Calculated properties

Calculations on hexagonal GaIr (space group P63/mmc, no. 194) with DFT (r2SCAN) yield a mean atomic volume of 15.9 Å³ per atom. As measured, GaIr (Pm-3m) has a volume of 13.55 Å³/atom (diffraction).
With DFT (LDA), we obtain for rhombohedral CrF6Tl (space group R-3, no. 148) ((0001) in-plane biaxial strain of +0.75%) a mean atomic volume of 12.5 Å³ per atom.
Calculations on tetragonal Al5CoRh4 (space group P4/mmm, no. 123) with DFT-PBEsol yield a mean atomic volume of 12.8 Å³ per atom.
With r2SCAN+SOC, we obtain for tetragonal CLu5Se4 (space group I4/m, no. 87) a mean atomic volume of 20.8 Å³ per atom.
With DFT-PBEsol, we obtain for Ga3Y4BN8 (space group P3m1) a mean atomic volume of 14.0 Å³ per atom.
Calculations on 36H-CSi (space group P3m1, no. 156) with DFT-PBEsol yield a mean atomic volume of 10.3 Å³ per atom. Experiment gives CSi (P3m1) a volume of 10.33 Å³/atom (diffraction).
Calculations on cubic Cu5Ti (space group F-43m, no. 216) with DFT (r2SCAN) yield a mean atomic volume of 12.5 Å³ per atom.
Calculations on rhombohedral CSiTaW (space group R3m, no. 160) with DFT-PBEsol yield a mean atomic volume of 13.3 Å³ per atom.
Calculations on Ca2LaBiO6 (space group C2/m) with SevenNet-0 (machine-learned potential) yield a mean atomic volume of 15.6 Å³ per atom.
With SevenNet-0 (machine-learned potential), we obtain for rhombohedral Ca3In3MgSr (space group R3m, no. 160) (R3m ordered phase, 50% dissimilar pairs) a mean atomic volume of 30.4 Å³ per atom.
Calculations on Cs2KGaF6 (space group Fm-3m) with DFT (r2SCAN) yield a mean atomic volume of 18.1 Å³ per atom.
Calculations on tetragonal BiKO6Ru2 (space group P4/mmm, no. 123) with SevenNet-l3i5 (machine-learned potential) yield a mean atomic volume of 12.5 Å³ per atom.